crystal; symmetry; case; theory; remark; result; expt.
CsRbPb2Cl6; Pmn2_1, No. 31; on the lattice of CsRbPb2Br6; hybrid DFT (HSE06); -; calculated direct band gap 4.506 eV; -
Sc6Ag4AlIn; I4/mmm, No. 139; on the lattice of Sc6Cu4AlIn; DFT (LDA); -; electronic density of states near the Fermi level (within about 0.4 eV) 0.859 states/eV per atom; -
RbGaSbH; P3m1, No. 156; -; DFT (r2SCAN); -; "calculated density 4.369 g/cm^3; average nearest-neighbor distance ⟨dNN⟩ 2.169 Å; cell parameter a 4.397 Å; c 6.309 Å; average Rb-site bond length (3 nearest neighbors) 2.727 Å"; -
Ti2Ta; Cmcm; -; DFT (r2SCAN); -; electronic density of states near the Fermi level (within about 0.2 eV) 1.159 states/eV per atom; -
CaFeBiHfO6; R3, No. 146; -; MACE-MPA-0 (machine-learned potential); not the ground state; "elastic stiffness constant C44 45.93 GPa; ω_max(Γ) of the simulation cell 608.3 cm-1; ΔE_mix vs. R3 CaBi2HfO6 and R3 CaFe2HfO6 8.962 meV/atom; Poisson's ratio (Voigt–Reuss–Hill average) 0.343; aggregate compressional wave velocity VP 5.281 km s⁻¹; speed of sound (shear waves, polycrystal) 2.580 km s⁻¹"; -
FeS; P4/nmm; -; r²SCAN+D3(BJ); without LO-TO splitting; maximum zone-center phonon frequency (no LO-TO splitting) 426 cm-1; -
Ti2RuCu; Fm-3m, No. 225; -; PET-OMat-S (machine-learned potential); -; wavenumber of the lowest-lying optical phonon at the Brillouin zone centre (negative if imaginary) 134.9 cm-1; -
Pb6Se3TeS2; C2/m, No. 12; -; hybrid DFT (HSE06); without LO-TO splitting; maximum zone-center phonon frequency (no LO-TO splitting) 186 cm-1; -
Cs2K2ZnP2; R-3m, No. 166; -; HSEsol; -; calculated band gap Eg 1.51 eV; -
AuIn2Ga; R3m, No. 160; -; hybrid DFT (HSE06); -; atomic volume 23.6 Å3/atom; -
Hg2Zn4SeTe5; P3m1, No. 156; -; PET-OMAD-S (machine-learned potential); -; "elastic stiffness constant C44 16.25 GPa; Poisson's ratio (Voigt–Reuss–Hill average) 0.327; aggregate compressional wave velocity VP 3.282 km s⁻¹; speed of sound (shear waves, polycrystal) 1.665 km s⁻¹; Debye temperature from elastic constants 180.6 K"; -
NaCuS; P6_3/mmc, No. 194; -; DFT (r2SCAN); -; electron effective mass 0.17 m0; -
GaAl3N3P; Amm2, No. 38; -1% uniaxial strain along [010]; hybrid DFT (HSE06); -; calculated direct band gap 0.427 eV; -
Cs2AuI; R-3m, No. 166; -; DFT (PBEsol); without LO-TO splitting; maximum zone-center phonon frequency (no LO-TO splitting) 66 cm-1; -
Hg3Bi2I2; P-1, No. 2; -; r²SCAN+D3(BJ); without LO-TO splitting; maximum zone-center phonon frequency (no LO-TO splitting) 157 cm-1; -
LiAgS; F-43m, No. 216; -; PET-OMAD-S (machine-learned potential); -; "aggregate compressional wave velocity VP 4.065 km s⁻¹; speed of sound (shear waves, polycrystal) 1.931 km s⁻¹; Debye temperature from elastic constants 251.4 K"; -
CaAg2; Imma, No. 74; -1.5% biaxial strain in the (010) plane; BEEF-vdW; -; atomic volume 24.3 Å3/atom; unstrained CaAg2 (Imma): volume 23.05 Å³/atom (diffraction)
MnFePt; Imm2, No. 44; on the lattice of MnFeNi; optB88-vdW; doubtful: the run may have ended in a false, metastable or unconverged electronic or spin state; "electronic density of states near the Fermi level (within about 0.2 eV) 1.268 states/eV per atom; average vF 3.173 10⁵ m/s; largest atomic spin magnetic moment 0.000 Bohr magnetons"; -
In; I4/mmm; +1% uniaxial strain along [001]; PBEsol+D3(BJ); doubtful: the k-mesh, or the interpolation on it, may be too coarse; "elastic strain energy 0.354 meV/atom; tension-positive uniaxial stress 0.263 GPa"; -
Li2YScSeS3; Pm, No. 6; -; PET-OMat-S+D3(BJ) (machine-learned potential); -; atomic volume 18.8 Å3/atom; -
PdAl2; Fm-3m, No. 225; -; r²SCAN-L; -; enthalpy of formation -0.58 eV atom⁻¹; -
K3AgAu2Cl6; C2/m, No. 12; -; DFT (PBEsol); -; compression modulus 10 GPa; -
KBaYWO6; F-43m, No. 216; -; DFT (PBEsol); -; compression modulus 146 GPa; -
Hf2CAs; R3m; -; DFT (r2SCAN); -; enthalpy of formation -1.07 eV atom⁻¹; -
Cu3Ag; I4/mmm, No. 139; on the lattice of Cu3In; DFT (r2SCAN); -; "average nearest-neighbor distance ⟨dNN⟩ 2.680 Å; average Ag-site bond length (12 nearest neighbors) 2.694 Å"; -
chalcopyrite AgAlTe2; -; +1.6% biaxial strain in the (110) plane; AM05; -; calculated direct band gap 1.062 eV; unstrained AgAlTe2 (chalcopyrite, I-42d): band gap 2.2 eV
Au; R-3m, No. 166; -; WC; -; "electronic density of states near the Fermi level (within about 0.2 eV) 0.299 states/eV per atom; average vF 12.58 10⁵ m/s"; -
TiAg2In; P2/m, No. 10; -; vdW-DF; -; "electronic density of states near the Fermi level (within about 0.2 eV) 0.791 states/eV per atom; average vF 3.016 10⁵ m/s"; -
HgBiSbF8; Cm, No. 8; -; DFT (LDA); -; calculated band gap Eg 2.64 eV; -
Ni2InAuSn2; P-4m2, No. 115; -; hybrid DFT (HSE06); -; compression modulus 106 GPa; -
InGaAlBAs3N; P1, No. 1; -; optB88-vdW; -; electron effective mass 0.16 m0; -
MgCd2Te3; Cmc21; -1.5% uniaxial strain along [001]; hybrid DFT (HSE06); -; calculated direct band gap 2.162 eV; -